DFT results

formula & symmetry & system & method & remark & result & experiment \\
\hline
ZnI2 & P-3m1 & - & r2SCAN+D3(BJ) & without LO-TO splitting & top zone-centre optical mode 161 cm^-1 & - \\
FePt4 intermetallic & C2/m & - & r2SCAN meta-GGA & - & volume per atom 14.8 Å3/atom & - \\
YHf2B6 & P6/mmm & on the lattice of ScHf2B6 & mBEEF & - & theoretical electronic band gap 0.00 eV & - \\
calcium gold silver germanide CaAuAgGe2 & I-4m2 & keeping the CaAuCuGe2 lattice & PET-OMat-S (machine-learned potential) & - & lowest zone-center optical phonon frequency (negative if imaginary) 57.91 cm^-1 & - \\
AuSn2 intermetallic & R-3m & - & MACE-MPA-0 (machine-learned potential) & doubtful: it relaxed to a cell whose proportions differ from the given one's by over 8% & volume per atom 26.2 Å3/atom & AuSn2 (Pbca): volume = 23.72 Å³/atom (diffraction) \\
ThOF2 & Pmmn & - & DFT (PBEsol) & - & volume per atom 12.4 Å3/atom & - \\
wurtzite ZnS & P63mc & at 4 GPa & PET-OMat-S (machine-learned potential) & - & orientation-averaged phonon thermal conductivity at 300 K 39.94 W m-1 K-1; in-plane (⊥ c) lattice thermal conductivity at 300 K 39.73 W m-1 K-1; c-axis κ_lat at 300 K 40.35 W m-1 K-1; orientation-averaged phonon thermal conductivity at 300 K for isotopically pure material 46.06 W m-1 K-1 & ZnS (wurtzite, P63mc) at ambient pressure: thermal conductivity = 27 W/(m K) (in the basal plane); ZnS (zincblende, F-43m) at ambient pressure: thermal conductivity = 26.4 W/(m K) (273 K, mineral), thermal conductivity = 0.26 W/(cm K), or 26 W/(m K) (300 K) \\
Ag2BaSiSe2S2 & Fmm2 & - & r2SCAN meta-GGA & - & formation energy from the elements -1.00 eV per atom & - \\
HfTi2Mo intermetallic & Immm & - & DFT (PBEsol) & - & isotropic aggregate VS 2.560 km/s; Debye temperature (elastic) 329.3 K & - \\
ZnPbCdMgSe4 & I-4 & - & B1WC & - & volume per atom 28.1 Å3/atom & - \\
strontium lead hafnium oxide SrPbHf2O6 & Imm2 & uniaxial strain ∥ [001]: -1% & optB86b-vdW & - & theoretical minimum direct energy gap 3.722 eV & - \\
magnesium iridium silicide Mg2IrSi2 & P4/mbm & - & mBEEF & - & formation energy from the elements -0.44 eV per atom & - \\
niobium molybdenum vanadium silicide NbMo2VSi4 & Pmm2 & - & DFT (PBEsol) & - & lowest zone-center optical phonon frequency (negative if imaginary) 29.67 cm^-1 & - \\
cesium thallium lead chloride CsTlPb2Cl6 & R3 & - & DFT (PBEsol) & - & Debye temperature (elastic) 113.3 K & - \\
strontium beryllium phosphide SrBe2P2 & I4/mmm & - & DFT (PBEsol) & - & electron effective mass 0.38 m_e & - \\
calcium palladium rhodium germanide CaPdRhGe2 & I-4m2 & - & HSE06 hybrid DFT & without LO-TO splitting & top zone-centre optical mode 242 cm^-1 & - \\
Ir2CdGa intermetallic & P4/mmm & - & r2SCAN+SOC & - & density of electronic states g(E) within roughly 0.2 eV on either side of the Fermi level 0.304 states/eV per atom & - \\
Be2Na2AsP & C2/m & - & DFT (PBEsol) & - & formation energy from the elements -0.41 eV per atom & - \\
TaMo2Cu6Al3 intermetallic & Cmmm & - & MACE-MPA-0 (machine-learned potential) & - & formation energy from the elements -0.07 eV per atom & - \\
Mo2MnVPt4 & Cmmm & - & SevenNet-l3i5 (machine-learned potential) & without LO-TO splitting & top zone-centre optical mode 234 cm^-1 & - \\
SnBa4SiS8 & Pm & - & r2SCAN meta-GGA & - & theoretical minimum direct energy gap 2.879 eV & - \\
GeS2 & Ibam & - & r2SCAN+D3(BJ) & - & lowest zone-center optical phonon frequency (negative if imaginary) 77.66 cm^-1; orientation-averaged phonon thermal conductivity at 300 K 7.320 W m-1 K-1; orientation-averaged phonon thermal conductivity at 300 K for isotopically pure material 7.611 W m-1 K-1 & - \\
Ag2Y2Ba2SeS5 & Cm & - & MACE-MPA-0 (machine-learned potential) & - & lowest zone-center optical phonon frequency (negative if imaginary) 23.61 cm^-1 & - \\
Y3Hg2Ga & P4/mmm & - & DFT (PBEsol) & without LO-TO splitting & top zone-centre optical mode 153 cm^-1 & - \\
PdAg3 & Pm-3m & - & r2SCAN+SOC & - & formation energy from the elements -0.07 eV per atom & - \\
scandium antimonide Sc3Sb2 & R-3m & - & DFT (PBEsol) & - & formation energy from the elements -0.70 eV per atom & - \\
AsNO & Cc & on the lattice of PNO & PBEsol+D3(BJ) & - & theoretical minimum direct energy gap 2.837 eV & - \\
PtCu2Al intermetallic & F-43m & - & SevenNet-0 (machine-learned potential) & - & volume per atom 13.3 Å3/atom & - \\
cesium rubidium gallium fluoride CsRb2GaF6 & P-1 & - & HSE06 hybrid DFT & - & theoretical electronic band gap 7.97 eV & - \\
ordered Cd0.5Zn0.5S & R3m & - & r2SCAN0 & - & theoretical minimum direct energy gap 3.396 eV & - \\
Mn2Bi intermetallic & P4/nmm & - & HSE06 hybrid DFT & not the ground state & isotropic aggregate VS 1.684 km/s; Debye temperature (elastic) 199.4 K & - \\
BiBa2SbO2Te3 & Cm & - & HSE06 hybrid DFT & - & theoretical electronic band gap 1.40 eV & - \\